DFT-HSE06 run on TiNiGa (I4mm) finished: bulk modulus = 156 GPa
DFT-PBEsol run on Li2O (Fm-3m) (remark: without LO-TO splitting) finished: highest zone-center phonon = 538 cm⁻¹; vs measured: highest zone-centre phonon 520 cm⁻¹ (antifluorite, powder, Raman spectroscopy)
PET-MAD-S 1.6 (machine-learned potential) run on Ca2MgSi3 (R-3m) finished: formation energy = -0.30 eV per atom
SCAN run on Ba2Ca2As2O (I4/mmm) finished: formation energy = -1.95 eV per atom
DFT-PBEsol run on YTiC (P4/nmm) (remark: without LO-TO splitting) finished: highest zone-center phonon = 676 cm⁻¹
MACE-MPA-0 (machine-learned potential) run on Ti2AgCuAl2 (P-6m2) finished: formation energy = -0.22 eV per atom
DFT-HSE06 run on RuNi3Al4 (P4/mmm) finished: formation energy = -0.78 eV per atom
SCAN+rVV10 run on In2SnTeO8 (Cmmm) finished: volume = 12.3 Å³ per atom
DFT (LDA) run on ZrNbMo2N4 (Pmm2) (remark: doubtful: it includes the strain energy of another functional's geometry) finished: formation energy = -1.26 eV per atom
DFT-PBEsol run on IrSbS (Pca21) finished: volume = 18.2 Å³ per atom; vs measured: volume 18.23 Å³/atom (diffraction)
DFT-PBEsol run on Hg4Zn3Se2Te5 (R3m) finished: lowest optical phonon at the zone centre (negative if imaginary) = 15.27 cm⁻¹
MACE-MPA-0 (machine-learned potential) run on TiAuAl (P-6m2) finished: shear modulus (Hill average) = 52.73 GPa, Young's modulus (Hill average) = 138.6 GPa, elastic constant C11 = 227.9 GPa, elastic constant C12 = 125.5 GPa, elastic constant C13 = 71.83 GPa, elastic constant C33 = 163.3 GPa